Computed values

Compound; Space group; System; lab value; Functional; Remark; Result
monoclinic Al₂InAs₃; No. 9; -; -; HSE06 with spin-orbit coupling where it matters, at 300 K; -; density-of-states mass of the holes in HSE06 0.69 mₑ
rhombohedral Sc₂SrO (11-23) surface; No. 166; -; -; r2SCAN meta-GGA; -; work function 2.56 eV
monoclinic Cu₂B₂TeS₃; No. 5; -; -; r2SCAN meta-GGA; -; magnetic moment 0.00 μB per atom
orthorhombic Zr₃Hf₆N (041) surface; No. 36; -; -; r²SCAN+rVV10; -; surface energy 2.28 J/m²
Co2CrGa; Fm-3m; -; -; r2SCAN meta-GGA; -; formation energy -0.06 eV per atom
monoclinic Cu₃KS₂; No. 12; -; band gap = 1.46 eV (powder, UV-vis absorption), density = 4.46 g/cm³ (CsAg3S2 type, X-ray density, X-ray diffraction); r²SCANh; -; "theoretical least direct gap 1.50 eV; density 4.55 g/cm³; energy above competing phases 24 meV/atom"
monoclinic TaHoO₄; No. 15; -; -; HSE06 hybrid DFT; 4f levels left out; theoretical band gap 5.75 eV
monoclinic Pt₄BaAs₆; No. 15; -; -; r2SCAN meta-GGA; -; formation energy -0.78 eV per atom
Sc2Ti3Si4; Pnma; (010) surface, sites: 2; -; RPA, on RPBE's structures; -; adsorption energy of CO in the RPA -1.51 eV
LiFeCl4; P21/c; -; -; r²SCAN+U+rVV10; -; formation energy -1.36 eV per atom
wurtzite CdS; P63mc; interstitial Co; -; the study of a defect in DD-RSH-CAM (with r²SCAN+rVV10's lattice and size correction); -; defect's deepest level by DD-RSH-CAM, from the nearer band edge 0.42 eV
tetragonal GaBe₂CuTe₄; No. 82; -; -; r²SCAN+rVV10; -; formation energy -0.38 eV per atom
monoclinic RuDyCa₂O₆; No. 12; -; -; HSE06 hybrid DFT; 4f levels left out; theoretical band gap 2.40 eV
rock-salt ScSb; Fm-3m; -; cohesive energy = 774 kJ/mol (heats of formation); r²SCAN+rVV10; -; "density 5.50 g/cm³; cohesive energy 4.64 eV/atom; states at Fermi level 0.146 per eV per atom"
orthorhombic BeZr₃O (010) surface; No. 63; -; -; r2SCAN meta-GGA; -; work function 3.57 eV
monoclinic BiHgSb; No. 12; -; -; r²SCAN+rVV10; -; theoretical band gap 0.00 eV